| compound | space group | case | theory | result | observed |
|---|---|---|---|---|---|
| orthorhombic Se5TaV | Cmmm | - | r2SCAN | ΔEf -0.27 eV/atom | - |
| trigonal Cd2MgS4Zn | P3m1 | - | PBEsol | stiffness matrix element C13 44.69 GPa; stiffness matrix element C33 111.0 GPa; stiffness matrix element C44 16.13 GPa; Poisson's ratio (Hill) 0.360; polycrystalline P-wave velocity 4.705 km s⁻¹; polycrystalline shear wave velocity 2.199 km s⁻¹ | - |
| Ba3MgNb2O9 | P-3m1 | - | optB86b-vdW | electron band mass 0.77 mₑ | - |
| orthorhombic O9Pb3Ti2Zr | Pmm2 | -1% biaxial strain parallel to (001) | PBEsol | V/N 13.4 Å^3/atom | - |
| monoclinic CaCl5Cr | C2/c | FM state | PBEsol | magnetic moment per atom 0.43 Bohr magnetons per atom | - |
| W4S7Se | Pm | -2.4% biaxial strain in the (001) plane | PBE+D3(BJ) | maximum first-shell W–neighbour separation r_max 2.519 angstrom; strain perpendicular to the (001) plane 0.836 % | - |
| MgZnS2 | Cm | +2.4% biaxial strain in the (001) plane | PBE | theoretical VBM–CBM gap 2.44 eV | - |
| cubic InLa3O | Pm-3m | in the Pr3InO lattice | WC | DOS within ~0.2 eV of EF 0.587 states/eV per atom | - |
| tetragonal O6SbSr2Ta | I4/m | in the Ca2SbTaO6 lattice | r2SCAN | theoretical VBM–CBM gap 1.82 eV | - |
| monoclinic CN3Ti4 | C2/m | -1.2% biaxial strain parallel to (001) | PBEsol | maximum first-shell N–neighbour separation r_max 2.132 angstrom; strain perpendicular to the (001) plane 0.657 % | - |
| monoclinic NbO5Ta | P2/m | +1.2% biaxial strain parallel to (001) | r2SCAN | total energy per atom referenced to zero strain 0.601 meV atom⁻¹; mean in-plane normal stress in the tension-positive convention 0.774 GPa | - |
| hexagonal Ca2F14Mn3Sr2 | P-62m | - | PBE+U | maximum spin magnetic moment on a single atom 4.670 Bohr magnetons | - |
| orthorhombic BiO6Sn2Ta | Pmm2 | in the Pb2BiTaO6 lattice | HSE06@PBE | theoretical Eg (direct) 2.702 eV | - |
| trigonal Bi2Se | P-3m1 | -0.5% biaxial strain parallel to (0001) | r²SCAN+D3(BJ) | a-axis lattice constant 4.179 angstrom; unit-cell edge length c 24.36 angstrom; ρ 8.958 g cm⁻³; nearest-neighbor distance averaged over all atoms 2.998 angstrom; distance from bismuth to the closest atom in its first coordination shell 2.930 angstrom; maximum first-shell Bi–neighbour separation r_max 3.415 angstrom | - |
| reidite (O4SiZr) | I41/a | +0.5% biaxial strain parallel to (001) | rigid-ion Morse (force field) | V/N 10.0 Å^3/atom | unstrained O4SiZr (I41/a): volume 9.81 Å³/atom (diffraction) |
| orthorhombic Mg3SeTe2 | Immm | - | PBEsol | V/N 23.9 Å^3/atom | - |